Benchmark for perovskite NaMnF3

Néel temperature: calculated: r²SCAN+U 62 K; r²SCAN+U fit to orders, Monte Carlo 62 K | experiment: 60 K (neutron scattering); 66.7 K (magnetic susceptibility)
Density: calculated: r²SCAN 3.57 g/cm³; r²SCAN+U+rVV10 3.6 g/cm³; HSE06 3.49 g/cm³; PBE 3.4 g/cm³; r²SCAN+U 3.55 g/cm³ | experiment: 3.48 g/cm³; 3.508 g/cm³ (X-ray density)
Volume: calculated: vdW-DF2 13.29 Å³/atom; r²SCAN 12.51 Å³/atom; r²SCAN+U 12.63 Å³/atom; RPBE 14.03 Å³/atom; HSE06+D3 12.47 Å³/atom; LDA 11.73 Å³/atom; r²SCAN+D4 12.48 Å³/atom; PBE 13.17 Å³/atom; PBE0 12.82 Å³/atom; HSE06 12.83 Å³/atom; revTPSS 12.89 Å³/atom; r²SCANh 12.45 Å³/atom; optB88-vdW 12.71 Å³/atom; PBEsol 12.55 Å³/atom | experiment: 12.76 Å³/atom (diffraction)
Curie-Weiss temperature: calculated: r²SCAN+U -87 K; r²SCAN+U fit to orders -87 K | experiment: -117 K (distorted perovskite, from high-temperature susceptibility)